DFT results

DFT (r2SCAN) run on V2Mn2O7 [Fdd2] finished: largest atom-resolved magnetic moment = 3.90 μB, magnetization = 0.00 T, energy gain of the FM state over the most stable alternative spin configuration = -9 meV per magnetic atom [experiment: V2Mn2O7 (alpha, triclinic, P-1): ordered moment = 5.19 μB (single crystal, for Mn, 4 K, single-crystal neutron diffraction refinement)]
DFT (PBE) run on AlBe4Co [F-43m] finished: B_0 = 153 GPa
r2SCAN+U run on Ti2CrO6 [C2/m] finished: magnetization M = 0.22 μB per atom
DFT (r2SCAN) run on In3PdNi2Th3 [P-62m], spin-unpolarized finished: B_0 = 104 GPa
DFT (r2SCAN) run on LiCuRh2Te4 [P-3m1] finished: B_0 = 64 GPa
DFT (r2SCAN) run on Sr2AgAuP2 [Pmma] finished: mean atomic volume = 23.2 Å³/atom
r2SCAN+U run on perovskite VMnO3 finished: mean atomic volume = 10.0 Å³/atom
r2SCAN+rVV10 run on W3AsTe5 [C2/m] finished: formation energy per atom = -0.06 eV per atom
r2SCAN+U run on NaMnFeO3 [P3m1] finished: crystallographic density D_x = 4.62 g/cm^3
DFT (PBEsol) run on Sn3Cu10Pd5 [I4mm] finished: formation energy per atom = -0.17 eV per atom
hybrid DFT (HSE06) run on Na2Ba2ZrO5 [P4/mmm] finished: computed band gap = 4.18 eV
DFT (r2SCAN) run on BiZnSrSb [Pnma] finished: mean atomic volume = 29.2 Å³/atom